Computed values

SrCa3S4 [P4/mmm], +0.75% uniaxial strain along [110] by vdW-DF2 (remark: without LO-TO splitting) => ω_max(Γ) 279 cm-1
Ca2Au2SeTeF2 [P4mm] by r2SCAN (remark: without LO-TO splitting) => ω_max(Γ) 299 cm-1
HfCu2 [P6/mmm], (0001) plane strained biaxially by +1.5% by SG4 (remark: without LO-TO splitting) => ω_max(Γ) 231 cm-1
Al2AsSb [Pmm2] by PET-MAD-S 1.6 (machine-learned potential) (remark: without LO-TO splitting) => ω_max(Γ) 361 cm-1
Ge4S3Te [C2/m] by PET-OMAD-S (machine-learned potential) (remark: without LO-TO splitting) => ω_max(Γ) 205 cm-1
InGaPBi [P3m1], keeping the InGaPSb lattice by SevenNet-l3i5 (machine-learned potential) (remark: without LO-TO splitting) => ω_max(Γ) 364 cm-1
PtSiGe [Pmn2_1] by HSE12 (remark: without LO-TO splitting) => ω_max(Γ) 406 cm-1
ZrMo2O8 [Pmn21], -2% uniaxial strain along [001] by PBEsol (remark: doubtful: the cell isn't fully relaxed; without LO-TO splitting) => ω_max(Γ) 1001 cm-1
Mg2SnSiN4 [I-42m], -4.5% uniaxial strain along [100] by PBEsol (remark: without LO-TO splitting) => ω_max(Γ) 783 cm-1
In4P3Sb [R3m] by r2SCAN (remark: without LO-TO splitting) => ω_max(Γ) 323 cm-1
BaPdO3 [P6322] by r2SCAN+D3(BJ) (remark: without LO-TO splitting) => ω_max(Γ) 617 cm-1
NaNbO2 [R3m] by PET-OMat-S (machine-learned potential) (remark: without LO-TO splitting) => ω_max(Γ) 606 cm-1
Zn5S3Te2 [C2], -3% uniaxial strain parallel to [010] by PET-OMat-S (machine-learned potential) (remark: without LO-TO splitting) => ω_max(Γ) 293 cm-1
GaPSSe3 [P1] by HSE06 (remark: without LO-TO splitting) => ω_max(Γ) 525 cm-1
BaSr2ZrAl2O9 [P-3m1], biaxially strained by +1% in the (0001) plane, cell otherwise fixed by PET-OMat-S (machine-learned potential) (remark: without LO-TO splitting) => ω_max(Γ) 726 cm-1
CaNi3Al2 [P6/mmm] by PBEsol (remark: without LO-TO splitting) => ω_max(Γ) 395 cm-1
Ta2GaB [R3m], keeping the Ta2GaC lattice by r2SCAN (remark: without LO-TO splitting) => ω_max(Γ) 738 cm-1
TaAu [Cmme], under 20 GPa by PBEsol (remark: without LO-TO splitting) => ω_max(Γ) 217 cm-1
AuCd-type MoIr by r2SCAN (remark: without LO-TO splitting) => ω_max(Γ) 221 cm-1
GaBiO4 [Cmmm] by PBEsol (remark: without LO-TO splitting) => ω_max(Γ) 675 cm-1
W6MoSn [Pm-3] by PET-MAD-S 1.6 (machine-learned potential) (remark: without LO-TO splitting) => ω_max(Γ) 211 cm-1
YCuSe2 [R-3m] by PBEsol (remark: without LO-TO splitting) => ω_max(Γ) 327 cm-1
NbPt2 [Immm], biaxially strained by +1.6% in the (001) plane, cell otherwise fixed by r2SCAN (remark: without LO-TO splitting) => ω_max(Γ) 174 cm-1
ScHfIr2 [Cmmm] by MACE-MPA-0 (machine-learned potential) (remark: doubtful: it relaxed to a cell whose proportions differ from the given one's by over 8%; without LO-TO splitting) => ω_max(Γ) 221 cm-1
Sn5S2Se2Te [R3m] by PET-OMat-S (machine-learned potential) (remark: without LO-TO splitting) => ω_max(Γ) 213 cm-1
Ni3Al2Sn [P-3m1] by r2SCAN (remark: without LO-TO splitting) => ω_max(Γ) 308 cm-1
Ga2Te5 [I4/m], +1.5% uniaxial strain parallel to [100] by HSE12 (remark: without LO-TO splitting) => ω_max(Γ) 240 cm-1
CaLiZrIn [F-43m] by PBEsol (remark: without LO-TO splitting) => ω_max(Γ) 301 cm-1
CdO [Fm-3m], +1.2% biaxial strain in the (001) plane by PBEsol (remark: without LO-TO splitting) => ω_max(Γ) 293 cm-1; vs expt.: unstrained CdO (rocksalt, Fm-3m): highest zone-centre phonon = 262 cm⁻¹ (infrared measurements)
In2Ga2S3Se [R3m], +2% biaxial strain in the (0001) plane by HSE06+D3(BJ) (remark: without LO-TO splitting) => ω_max(Γ) 323 cm-1
CsK3Se2 [P-4m2] by r2SCAN (remark: without LO-TO splitting) => ω_max(Γ) 136 cm-1
In5P4Sb [I-4] by PBEsol (remark: without LO-TO splitting) => ω_max(Γ) 329 cm-1